Calculated properties

1. Ba$_{4}$Rh$_{5}$Zn$_{3}$ [Amm2]: DFT-r2SCAN atomic volume 21 Å3/atom
2. AsCl$_{5}$ [Pmmn]: r2SCAN+rVV10 atomic volume 27 Å3/atom
3. ThZrO4 [P-4m2]: DFT-r2SCAN atomic volume 13 Å3/atom
4. CaPtSn$_{2}$O$_{6}$ [Cmmm]: DFT-HSE06 atomic volume 13 Å3/atom
5. PbAu$_{2}$Cl$_{4}$ [P4/mmm]: DFT-HSE06 atomic volume 30 Å3/atom
6. MgFeCr$_{4}$O$_{8}$ [F-43m]: r2SCAN+U atomic volume 10 Å3/atom
7. KPtSi$_{3}$ [I4mm]: DFT-r2SCAN atomic volume 19 Å3/atom
8. ScPdAl [P-62m]: DFT-r2SCAN atomic volume 18 Å3/atom
9. KAsTe2 [R-3m]: r2SCAN+rVV10 atomic volume 32 Å3/atom
10. KMgInAs2 [P3m1]: HSEsol atomic volume 27 Å3/atom
11. Co4O(PO4)2Cl [C2]: r2SCAN+U atomic volume 12 Å3/atom
12. Yb$_{2}$Al$_{3}$Sn$_{3}$ [Immm]: DFT-r2SCAN atomic volume 22 Å3/atom
13. RaPb$_{4}$WO$_{8}$ [P2/c]: DFT-r2SCAN atomic volume 21 Å3/atom
14. Li$_{3}$Ga$_{2}$H$_{8}$(BH$_{4}$) [C2]: DFT-r2SCAN atomic volume 11 Å3/atom
15. YBr [P21/m]: r2SCAN+D4 atomic volume 30 Å3/atom
16. KInAt$_{4}$ [I222]: DFT-r2SCAN atomic volume 51 Å3/atom
17. Na$_{2}$CuFeO$_{4}$ [C2/m]: r2SCAN+U atomic volume 10 Å3/atom
18. Rb2WO4 [C2/m]: HSEsol atomic volume 20 Å3/atom; vs observed: volume 20.38 Å³/atom (diffraction)
19. double perovskite Ca$_{2}$CrOsO$_{6}$: DFT-r2SCAN atomic volume 11 Å3/atom
20. MnCrO$_{2}$(OH)$_{2}$ [Cc]: PBE+U atomic volume 8 Å3/atom
21. Ca3Sc2Si3O12 [Ia-3d]: DFT-r2SCAN atomic volume 11 Å3/atom; vs observed: volume 11.49 Å³/atom (diffraction)
22. Rh4Pt2Hg7Pb5 [Cm]: r2SCAN+rVV10 atomic volume 21 Å3/atom
23. Li$_{4}$MnO$_{3}$ [R-3m]: DFT-r2SCAN atomic volume 9 Å3/atom
24. CBr$_{3}$F [Pnma]: r2SCAN+rVV10 atomic volume 25 Å3/atom